DFT results

compound, space group, system, method, remark, result, experiment
Cr2MoTe6, "C2/m, #12", using the V2MoTe6 cell parameters, r2SCAN+rVV10, doubtful, mean density of states in a window of roughly ±0.2 eV centred on E_F 0.433 states/eV per atom; spin polarisation near the Fermi level -18.92 %; maximum atom-resolved spin moment 2.870 Bohr magnetons, -
L21 Co2MnGa, -, -, WC, -, mean density of states in a window of roughly ±0.2 eV centred on E_F 0.564 states/eV per atom; avg. Fermi velocity v_F 1.903 10⁵ m/s; spin polarisation near the Fermi level 75.39 %; maximum atom-resolved spin moment 2.612 Bohr magnetons, "ordered moment = 3 μB (L21, for Mn)"
Cr5Ir, "P4/mmm, #123", "-3% equibiaxial strain in (100), other strain components zero", PBEsol+DMFT, -, theoretical electronic band gap 0.00 eV, -
TiSb3P, "Pm, #6", uniaxial strain ε = +1% along [010], PBEsol+DMFT, -, largest persistent d-electron local moment in the paramagnet 0.303 Bohr magnetons; largest instantaneous d-shell magnetic moment 1.662 Bohr magnetons; quasiparticle mass enhancement 1/Z 1.206, -
MnAl4, "I4/m, #87", -, r²SCAN, -, net magnetic moment μ 0.48 μB per atom, -
ZnSnBi2, Pmmn, +1% uniaxial strain along [001], r²SCAN, -, mean density of states in a window of roughly ±0.2 eV centred on E_F 0.457 states/eV per atom; strain energy 0.414 meV atom⁻¹; axial stress under uniaxial loading (tensile positive) 0.409 GPa, -
IrCoAl2, P4/mmm, "+3% biaxial strain in the (001) plane, other dimensions held", PBEsol+DMFT, -, largest persistent d-electron local moment in the paramagnet 0.267 Bohr magnetons; largest instantaneous d-shell magnetic moment 1.374 Bohr magnetons; quasiparticle mass enhancement 1/Z 1.553, -
Sb4GaAs5, "I-4, #82", -, r²SCAN, -, heat of formation 0.09 eV atom⁻¹, -
NbPt, Pnma, on the lattice of NbCo, PET-OMat-S (machine-learned potential), -, bulk modulus K 463 GPa, -
Ga6AlPSb6, "Imm2, #44", "-3% equibiaxial strain in (001), other strain components zero", GGA-PBEsol, -, directional harmonic mean hole mass ⟨1/m_h*⟩⁻¹ 0.174 m_e; strain energy 21.03 meV atom⁻¹; average in-plane stress (tensile positive) -4.422 GPa, -
Ag2SiO3, P212121, +1.5% biaxial strain in the (001) plane, r²SCAN, -, directional harmonic mean hole mass ⟨1/m_h*⟩⁻¹ 2.005 m_e; strain energy 1.135 meV atom⁻¹; average in-plane stress (tensile positive) 0.966 GPa, -
Cr2Zn2CoNi, "Amm2, #38", -, PET-OMat-S (machine-learned potential), -, heat of formation 0.03 eV atom⁻¹, -
Nb4TiC3, "P6_3/mmc, #194", -, LAK, -, mean density of states in a window of roughly ±0.4 eV centred on E_F 0.602 states/eV per atom, -
SnAsS3, "C2/m, #12", -, rev-vdW-DF2, -, heat of formation -0.28 eV atom⁻¹, -
Ta6AgAu, "P4/mmm, #123", -, PET-OMAD-S (machine-learned potential), -, heat of formation 0.05 eV atom⁻¹, -
Mn2FeCo, "Imm2, #44", -, HSE, -, theoretical electronic band gap 0.00 eV, -
ZrCrPt6, "P4/mmm, #123", using the VCrPt6 cell parameters, GGA-PBEsol, doubtful, magneto-crystalline anisotropy energy per atom (positive values indicate an easy axis) 0.011 meV atom⁻¹, -
K3Rb3H4Cl2, "C2, #5", -, GGA-PBEsol, -, θ_D^el 217.9 K, -
Ti2ZrRuN4, P-6m2, -, r²SCAN, -, lattice parameter a 2.984 Å; c 10.89 Å; theoretical density 6.806 g/cm³; ⟨d_NN⟩ 2.143 Å, -
TiRh, "P4/mmm, #123", uniaxial strain ε = +3% along [001], r²SCAN, -, lattice parameter a 2.919 Å; c 3.495 Å; theoretical density 8.405 g/cm³; ⟨d_NN⟩ 2.705 Å; shortest center-to-vertex distance in the Rh coordination polyhedron 2.705 Å; maximum distance from Rh to its first-shell neighbors 2.919 Å, "unstrained TiRh (CuAu type, P4/mmm): a = 4.173 Å; unstrained TiRh (phase not stated): density = 8.31 g/cm³"
CaYZn2Ga2, "P-3m1, #164", -, optB88-vdW, -, theoretical electronic band gap 0.00 eV, -
Cd3PbS4, "Pm-3m, #221", -, DFT-LDA, -, mean atomic volume 20.7 Å3/atom, -
ZrFe4Al8, "I4/mmm, #139", external pressure of 5 GPa, r²SCAN, -, mean density of states in a window of roughly ±0.4 eV centred on E_F 0.427 states/eV per atom; spin polarisation near the Fermi level -23.92 %; modulus of rigidity (Hill average) 106.2 GPa; Young's modulus E in the Hill approximation 258.7 GPa; C11 338.4 GPa; C12 56.28 GPa, -
CaInAlSe4, "I-4, #82", "+2% equibiaxial strain in (100), other strain components zero", DFT-LDA, -, conduction-band effective mass 0.28 m_e, -
Ti5Si, "Cmmm, #65", external pressure of 5 GPa, GGA-PBEsol, -, mean atomic volume 15.0 Å3/atom, -
argon, "Im-3m, #229", external pressure of 2 GPa, PET-MAD-S 1.6+D3(BJ) (machine-learned potential), -, mean atomic volume 29.3 Å3/atom, -
RbIn2GaI4, P2/m, -, GGA-PBEsol, -, mean atomic volume 40.2 Å3/atom, -
AuCuZn2, "Pmmn, #59", -, HSE, -, mean atomic volume 14.6 Å3/atom, AuCuZn2 (Fm-3m): volume = 14.26 Å³/atom (diffraction)
Cs2RbAgF6, "Fm-3m, #225", using the Cs2RbCuF6 cell parameters, vdW-DF-cx, "doubtful: a missing or small moment may come from starting with too little spin, or none", theoretical electronic band gap 0.00 eV, -
WCo7, "Fm-3m, #225", under biaxial strain of +2% in the (001) plane, GGA-PBEsol, -, net magnetic moment μ 0.96 μB per atom, -
NaSrHfNbO6, "P4/nmm, #129", -, HSE, -, theoretical density 6.083 g/cm³; ⟨d_NN⟩ 2.139 Å; lattice parameter a 5.697 Å; c 8.039 Å, -
ZnMoO4, P2/c, -, r²SCAN, -, 50th-percentile optical transition energy 5.619 eV, -